Calculated properties

RPBE gives the (101) surface of linzhiite (FeSi₂) an activation barrier Ea for dissociating gaseous H₂ on the surface, calculated with the RPBE functional of 0.33 eV, an ETS for H₂ dissociation in RPBE of 0.33 eV and a RPBE dissociative adsorption energy of H₂ (adjacent fragments) of 0.33 eV.
HSE06 hybrid DFT gives PbSbF9 in C2/c a computed electronic band gap of 2.3 eV.
In experiments on AgCd (Pm-3m), the formation enthalpy is -10.9 kJ/mol (298 K). r2SCAN meta-GGA gives B2 AgCd a formation energy of -0.1 eV/atom.
r2SCAN meta-GGA predicts that Hf₂Ni₃Ge₄ in Cmce has a volume per atom of 14 Å3/atom.
HSE06 defect energies in mass action gives niobium-doped MoS₂ containing 50 mol% WS₂, with a dopant concentration of 10^20.63 cm⁻³, after growth in 10^−3.5 bar of hydrogen at 900 °C and anion share 0.85 followed by annealing at 425 °C (remark: hydrogen from H2 or its compound with the anion, whichever gives it the lower chemical potential) a log10 hole carrier concentration (cm-3) of 20.63, a log₁₀(solubility/cm⁻³) of 20.52 and a solute supersaturation Δμ of 0.0681 eV.
PBE perturbation theory for the electronic part and Born charges, with r2SCAN-D4 force constants predicts that TON-type SiO2 with 2 CF2 bridges has an ε_static of 3.55.
DFT (PBE) predicts that the (111) surface of Ba2Ru in Fm-3m has an electron work function of 2.2 eV.
HSE06, with the vacuum from r2SCAN predicts that a (101̄10)-oriented Cu₄AuSc₅O₁₀ surface in R3̄m has a HSE06 ionisation potential (IP) for the lowest-energy facet of 5.14 eV and a depth of the HSE06 conduction band minimum below the vacuum level of 1.98 eV.
r2SCAN meta-GGA gives DyRhBi in P6̄2m a crystallographic density Dx of 11.91 g cm⁻³, an E_compound − E_competing phases of -29 meV per atom and a DOS at EF of 0.50 per eV per atom.
Experimentally, NiIn (P6/mmm) has a formation enthalpy of -47.35 kJ/mol (298.15 K, experimental value quoted from Schmid). r2SCAN+rVV10 predicts that CsCl-type NiIn has a formation energy of -0.1 eV/atom.
Experiment gives Th2S3 (Pnma) a formation enthalpy of -1083.7 kJ/mol, or -2.2464 eV/atom (298 K). DFT (PBE) predicts that Th₂S₃ in Pnma has a formation energy of -2.0 eV/atom.
r2SCAN meta-GGA gives HfNb₄Sb₃Te in Cm a formation energy of -0.4 eV/atom.
r2SCAN ΔSCF with a full core hole predicts that the H₂N–Si–O–Si–H dimer structure strained by +1.5% has an O 1s binding energy shift of -0.80 eV, a N 1s binding energy shift of -0.13 eV, a ΔEB(Si 2p) of the left atom of 1.34 eV and a Si 2p CLS (right atom) of 1.19 eV.
r2SCAN meta-GGA predicts that EuGeF in R3̄m has a volume per atom of 20 Å3/atom.
r2SCAN+rVV10 gives a (112̄0)-oriented KN₃ surface in R3̄m a surface energy σ of 0.2 J/m^2.
r2SCAN+rVV10 gives YNi₄In in F4̄3m a formation energy of -0.4 eV/atom.